Task: estimate the PBE result for ordered ScGa0.5Al0.5O3 in Cm (at 5 GPa).
Answer: me* 0.50 m₀

Task: estimate the PET-OMAD-S+D3(BJ) (machine-learned potential) result for Ba2ZrPbO6 in P4/mmm (+3% biaxial strain in the (001) plane, other dimensions held).
Answer: energy relative to the unstrained structure 26.25 meV/atom and average in-plane stress (tensile positive) 8.673 GPa

Task: estimate the r2SCAN result for In3Te4 in Fd-3m.
Answer: lowest Γ-point phonon frequency excluding acoustic modes (imaginary reported as negative) 24.41 cm-1

Task: estimate the PBEsol result for LaBiAl2O6 in Imm2.
Answer: E_form -2.83 eV atom⁻¹

Q: What does SevenNet-l3i5+D3(BJ) (machine-learned potential) give for SrSe in Fm-3m (on the lattice of SrTe)?
A: The isotropic shear modulus μ (Hill approximation) is 13.71 GPa, the VRH Young's modulus is 31.87 GPa, the elastic constant C11 is 30.68 GPa, the elastic constant C12 is 8.26 GPa, the elastic constant C44 is 15.68 GPa and the Poisson's ratio from the Hill-averaged bulk and shear moduli is 0.162.

Q: What does PBEsol give for MgZn5O6 in P3m1 (-1% biaxial strain in the (0001) plane)?
A: The cell parameter a is 3.214 Å, the cell length c is 15.75 Å, the D_calc is 5.270 g/cm³, the average nearest-neighbor distance ⟨dNN⟩ is 1.966 Å, the d_min(Mg–first shell) is 1.952 Å and the longest center-to-vertex distance in the Mg coordination polyhedron is 1.977 Å.

Task: estimate the PBEsol result for ordered Hf0.5Ti0.5O2 in I-4m2 (+2% uniaxial strain along [001]).
Answer: volume per atom 12.7 Å3/atom

Task: estimate the PBEsol result for NbCoNiSi2 in I-4m2 (on the lattice of HfCoNiSi2).
Answer: average nearest-neighbor distance ⟨dNN⟩ 2.355 Å and average nearest-neighbor distance at the 16-coordinate Nb site 2.942 Å

Task: estimate the PBE result for AlSbP2Cl2 in P2/m.
Answer: E_form -0.31 eV atom⁻¹

Task: estimate the PBEsol result for NiRu in P4/mmm (on the lattice of NiFe).
Answer: average nearest-neighbor distance ⟨dNN⟩ 2.474 Å and average nearest-neighbor distance at the 12-coordinate Ru site 2.480 Å

Q: What does rev-vdW-DF2 give for ordered In0.5Al0.5N in R-3m?
A: The E_form is -0.50 eV atom⁻¹.

Task: estimate the LDA result for CdZn5S3Se3 in Cm (-1.5% biaxial strain in the (100) plane).
Answer: volume per atom 20.6 Å3/atom

Task: estimate the PBE+rVV10L result for Co4HfZrSi4 in C2/m.
Answer: calculated Eg 0.00 eV

Q: What does CHGNet 0.3.0 (machine-learned potential) give for CaH2GeO4 in I-42d (at 6 GPa)?
A: The volume per atom is 9.9 Å3/atom.

Q: What does PBEsol give for Pb2HfTiO6 in P4/mmm (started as Pmmm)?
A: The calculated Eg is 1.58 eV.

Q: What does SevenNet-l3i5 (machine-learned potential) give for Hf4Cr3N7 in C2/m?
A: The volume per atom is 10.6 Å3/atom.

Q: What does PBE give for Pb3SSe2 in Immm?
A: The volume per atom is 29.1 Å3/atom.

Task: estimate the PBEsol result for CuGaBTe4 in I-4 (-2% uniaxial strain along [001]).
Answer: density of states within about 0.2 eV of the Fermi energy 0.405 states/eV per atom

Q: What does PBEsol give for ordered Ti0.75Zr0.25O2 in Pm?
A: The calculated Eg is 2.93 eV.

Task: estimate the r2SCAN result for SnGe2C in R3m.
Answer: density of states within about 0.2 eV of the Fermi energy 0.051 states/eV per atom

Task: estimate the PBE+D3(BJ) result for ordered Hf0.5Zr0.5Se2 in C2/m (-2% uniaxial strain along [100]).
Answer: energy relative to the unstrained structure 1.377 meV/atom and uniaxial stress (+ tensile, − compressive) -0.905 GPa

Q: What does revPBE give for a two-dimensional crystal of BePO3?
A: The EA is 3.08 eV.

Q: What does PBEsol give for ordered In0.25Ga0.75As in Cm?
A: The volume per atom is 24.0 Å3/atom.

Q: What does PBE+D3(BJ) give for Ba2AuGaBr8 in P4mm?
A: The E_form is -1.44 eV atom⁻¹.

Q: What does LDA give for Cs2LiIrC6N6 in Fm-3m (+3.6% biaxial strain in the (001) plane) (remark: doubtful)?
A: The mh* (harmonic average over directions) is 2.253 m₀.

Q: What does LDA give for Ta6VSiC4 in P-6m2?
A: The density of states within about 0.4 eV of the Fermi energy is 0.617 states/eV per atom, the spin polarisation in the vicinity of the Fermi level is 1.96 % and the maximum atom-resolved spin moment is 0.843 μB.

Task: estimate the GFN1-xTB (tight binding) result for ZrGeSi4N8 in Pm.
Answer: lowest Γ-point phonon frequency excluding acoustic modes (imaginary reported as negative) 74.91 cm-1

As measured, unstrained InN (P63mc) has a volume of 15.39 Å³/atom (diffraction).
Q: What does PBE give for zinc-blende InN (-1.5% biaxial strain in the (001) plane)?
A: The volume per atom is 15.9 Å3/atom.

Task: estimate the PBE result for Pb2SnTiO6 in Pmm2 (remark: doubtful: it includes the strain energy of another functional's geometry).
Answer: E_form -1.81 eV atom⁻¹

Q: What does GFN1-xTB (tight binding) give for Ge3Si5 in P3m1?
A: The volume per atom is 22.8 Å3/atom.

Q: What does LDA give for MnPtNi6 in Pmm2?
A: The density of states within about 0.2 eV of the Fermi energy is 1.539 states/eV per atom, the spin polarisation in the vicinity of the Fermi level is -36.86 % and the maximum atom-resolved spin moment is 3.088 μB.

Task: estimate the HSE06@PBE result for CaCd2ZnO4 in Pm.
Answer: calculated minimum direct energy gap 2.011 eV